Simulation summary

Crystal & Space group & Case & Theory & Remark & Volume [Å³ per atom] & expt. \\
\hline
NiCuAl & Pmmm & - & PBEsol & - & 14 & - \\
WSTe & No. 160 & - & PBE+D3(BJ) & - & 20 & - \\
rutile VO2 & P42/mnm & +1% biaxial strain in the (001) plane & r2SCAN & doubtful & 10 & unstrained VO2 (P42/mnm): volume = 9.77 Å³/atom (diffraction) \\
Bi2Ba2O2Se3 & No. 12 & uniaxially strained by -0.75% along [010] & PBEsol & - & 26 & unstrained Bi2Ba2O2Se3 (P21/c): volume = 26.45 Å³/atom (295 K, diffraction) \\
titanium bismuth iron oxide TiBiFe2O6 & No. 146 & under 12 GPa & PET-OMat-S (machine-learned potential) & - & 11 & - \\
willemite-II Si3N4 & I-43d & +2% biaxial strain in the (001) plane & PBE & - & 10 & unstrained Si3N4 (P63/m): volume = 10.40 Å³/atom (295 K, diffraction) \\
isoferroplatinum (Pt3Fe) & - & - & EAM (force field) & not the ground state & 14 & volume = 14.42 Å³/atom (diffraction) \\
γ-CuTi & - & - & PBE & - & 14 & volume = 14.22 Å³/atom (diffraction) \\